| crystal | space group | case | theory | remark | result | expt. |
|---|---|---|---|---|---|---|
| Th₇Rh₃ | P6₃mc | - | MS2 | - | magnetic moment 0.00 μB/atom | - |
| B2 TiFe | - | - | r2SCAN | - | volume 12.7 Å³/atom | volume = 13.18 Å³/atom (diffraction) |
| NaInO₂ | R-3m | - | B3LYP | - | calculated least direct gap 3.84 eV | band gap = 3.9 eV (powder) |
| CaC2-type BaC₂ | - | - | optB88-vdW | - | formation energy -0.09 eV/atom | formation enthalpy = -74.9 kJ/mol, or -0.259 eV/atom (298.15 K) |
| wurtzite AlN | - | - | PBEsol | - | lattice constant c 4.985 Å | a = 3.111, c = 4.978 Å (wurtzite, 298 K) |
| dolomite (CaMg(CO₃)₂) | - | - | B3LYP | - | elastic constant C33 113 GPa; elastic constant C44 39.6 GPa; elastic constant C66 66.9 GPa | C33 = 113 GPa (dolomite, 298 K), C44 = 39.8 GPa (dolomite) |
| hexagonal ReB₂ | - | - | r2SCAN+D4 | - | bulk modulus 360 GPa | bulk modulus = 360 GPa (hexagonal ReB2, synchrotron powder XRD in diamond anvil cell) |
| Heusler Ni₂TiGa | - | - | BEEF-vdW | - | spin moment of Ni 0.00 μB; spin moment of Ti 0.00 μB | - |
| CaI₂ | P-3m1 | geometry optimized at the r²SCAN+rVV10 level | diffusion Monte Carlo | - | cohesive energy 3.41 eV per atom | cohesive energy = 3.18 eV per atom (heats of formation) |
| cubic BaTiO₃ | Pm-3m | - | LAK | - | elastic constant C33 303 GPa; elastic constant C44 133 GPa; elastic constant C66 133 GPa | C44 = 108 GPa (cubic, single crystal, paraelectric phase) |
| C15 HfCo₂ | Fd-3m | - | B3LYP | in its own antiferromagnetic order | magnetic moment 0.00 μB/atom | - |
| β-CdP₂ | P4₃2₁2 | - | LDA | - | formation energy -0.12 eV/atom | - |
| Ni₃TeO₆ | R3 | - | HSE06 | - | volume 10.4 Å³/atom | volume = 10.34 Å³/atom (diffraction) |
| zinc-blende InAs | - | - | HSE06 | - | volume 28.5 Å³/atom | volume = 27.79 Å³/atom (diffraction) |
| Cs₂SO₄ | Pnma | - | r2SCAN+rVV10 | - | calculated least direct gap 6.18 eV | - |
| delta-MoN | P63mc | - | optB86b-vdW | - | isotropic shear modulus 219 GPa; isotropic Young's modulus 543 GPa; isotropic Poisson's ratio 0.242; elastic constant C11 556 GPa; elastic constant C12 200 GPa; elastic constant C13 233 GPa | shear modulus = 190 GPa (ultrasonic sound velocities) |